spinel LiTi₂O₄ [Fd3̄m, #227] | BEEF-vdW (remark: the same as without the splitting, since it is a metal in BEEF-vdW) | highest zone-center phonon frequency with LO-TO splitting 616 cm-1
pyrite-type platinum diarsenide | rev-vdW-DF2 | E_f -0.50 eV/atom; vs expt.: formation enthalpy = -175.7 kJ/mol (powder, 298 K, torsion effusion decomposition pressures)
cubic ScNi₂ [Fd3̄m, #227] | DFT-PBEsol | spin moment at the Sc site 0.00 Bohr magnetons | spin moment at the Ni site 0.00 Bohr magnetons
perovskite calcium metastannate | PBE0 | incompressibility 168 GPa; vs expt.: bulk modulus = 166 GPa (powder, ultrasonic interferometry)
LuN [Fm-3m] | r²SCAN+D3 | computed band-gap energy 0.15 eV; vs expt.: band gap = 1.6 eV (rock-salt)
rock-salt magnesium monoxide | vdW-DF-cx | computed band-gap energy 4.72 eV; vs expt.: band gap = 7.8 eV
rhombohedral K₂Ca(CO₃)₂ [R3̄m, #166] | vdW-DF2 | computed smallest valence-to-conduction band separation at the same k-point 4.23 eV
LaPO4 [P21/c] | DFT (r2SCAN) | cell parameter a 6.522 Å | unit cell dimension b 7.109 Å | length of lattice vector c 8.312 Å | β 126.45 °; vs expt.: a = 6.839, b = 7.075, c = 6.508 Å (monazite, P21/n setting, powder XRD, on the paper's own axes)
cubic elemental chromium [Im3̄m, #229] | r²SCAN+D3 | incompressibility 113 GPa; vs expt.: bulk modulus = 160.2 GPa
AgSbO3 [Fd-3m] | PBE0 | cell volume per atom 13.6 Å³ per atom; vs expt.: volume = 13.44 Å³/atom (298 K, diffraction)
CsGdZnTe3 [Cmcm] | PBE+D3 | E_f -1.09 eV/atom
cubic barium metastannate [Pm3̄m, #221] | HSEsol | cell parameter a 4.087 Å; vs expt.: a = 4.11 Å (cubic)
wolframite-type ferrous tungstate | DFT (r2SCAN) | spin moment at the Fe site 3.40 Bohr magnetons; vs expt.: ordered moment = 4.75 μB (for Fe, 30 K, neutron powder diffraction)
wurtzite cuprous hydride | r²SCAN+rVV10 | incompressibility 124 GPa; vs expt.: bulk modulus = 72 GPa (wurtzite, powder, equation of state from earlier experiment)
tetragonal La₅Si₃ [I4/mcm, #140] | revTPSS | cell parameter a 7.973 Å | length of lattice vector c 13.681 Å; vs expt.: a = 7.953, c = 14.04 Å (Cr5B3 type)
zinc-blende gallium monophosphide [F4̄3m, #216], r2SCAN+rVV10 optimized structure | DFT (r2SCAN) (remark: of the electrons alone, at long wavelengths) | RI 3.05 | birefringence magnitude 0.000; vs expt.: refractive index = 3.37 (sphalerite)
C15 YFe2 [Fd-3m] | r²SCAN+rVV10 | cohesive energy 4.69 eV/atom
Pb3Bi(PO4)3 [Cc] | DFT (r2SCAN) | E_f -2.05 eV/atom
half-Heusler TiPtSn | SCAN | cell parameter a 6.149 Å; vs expt.: a = 6.16 Å (diffraction)
L12 CoPt₃ | BEEF-vdW | C33 285 GPa | C44 106 GPa | C66 106 GPa; vs expt.: C44 = 102 GPa (L12 ordered (Cu3Au type), single crystal, 300 K, inelastic neutron scattering)
cubic dipotassium monosulfide [Fm3̄m, #225] | r²SCANh | E_f -1.27 eV/atom; vs expt.: formation enthalpy = -380.6 kJ/mol (powder, 298.15 K, National Bureau of Standards selected value from evaluated thermochemical measurements)
CaCu5-type lanthanum pentanickel | optB86b-vdW | magnetic moment per atom 0.23 μB per atom
zinc-blende ZnS [F-43m] | optB86b-vdW | cell parameter a 5.403 Å; vs expt.: a = 5.415 Å (zincblende, 298 K)
triclinic Rb₂In₂(Te₄O₁₀)(TeO₃)₂ [P1̄, #2], at the r2SCAN geometry | G0W0 from r²SCAN, plus r²SCAN's shift by spin-orbit coupling | computed smallest valence-to-conduction band separation at the same k-point 5.20 eV